DFT results

HSE06 gives orthorhombic Fe2O3 in Cmc21 a V/N of 16 Å^3/atom. Experimentally, Fe2O3 (R-3c) has a volume of 10.06 Å³/atom (diffraction).
PBE predicts that monoclinic CaRuF5 in C2/c has a V/N of 15 Å^3/atom.